First-principles data

Task: estimate the PET-OMAD-S (machine-learned potential) result for Mg5ZnO6 [C2/m] (+1.5% shear strain between [001] and [010]).
Answer: strain energy 0.573 meV atom⁻¹ and τ 1.280 GPa

Task: estimate the PBE result for Cu7Zn [P2/m] (under biaxial strain of +0.8% in the (001) plane).
Answer: calculated energy band gap 0.00 eV

Task: estimate the PBE result for rocksalt silicon carbide (under biaxial strain of +2% in the (001) plane).
Answer: average DOS within approximately ±0.2 eV of the Fermi level 0.160 states/eV per atom, ⟨vF⟩ 5.125 10⁵ m/s, strain energy 7.920 meV atom⁻¹ and direction-averaged in-plane stress σip (positive for tension) 7.777 GPa

Task: estimate the HSE06@PBE result for Pb2SeSO6 [Pm] (under biaxial strain of +2% in the (010) plane).
Answer: calculated energy band gap 4.12 eV

Q: What does revTPSS give for YCrO3 [Pnma] (+1% biaxial strain in the (100) plane) (remark: not the ground state)?
A: The calculated energy band gap is 1.55 eV.

Q: What does r2SCAN give for tungsten disilicide [Fm-3m] (remark: doubtful: it includes the strain energy of another functional's geometry)?
A: The formation energy is 0.60 eV atom⁻¹.
When WSi2 (I4/mmm) is measured, the formation enthalpy is -92.885 kJ/mol.

Q: What does r2SCAN give for Heusler LiRhGa2?
A: The atomic volume is 13.6 Å3/atom.
Measurements on LiRhGa2 (Fm-3m) find a volume of 13.55 Å³/atom (diffraction).

Task: estimate the PBEsol result for Fe3WSb4 [P2/m].
Answer: magnetization M 0.37 μB/atom